How well do first-principles methods describe Gd2AuAl6Si4 (R-3m)?

Lattice constant c
- experiment: 50.593 Å (293 K, diffraction)
- calculated, PBE+U: 50.85 Å

Lattice constant a
- experiment: 4.175 Å (293 K, diffraction)
- calculated, PBE+U: 4.215 Å

Volume
- experiment: 19.58 Å³/atom (293 K, diffraction)
- calculated, PBE: 20.01 Å³/atom
- calculated, PBE+U: 20.06 Å³/atom
- calculated, r2SCAN: 19.8 Å³/atom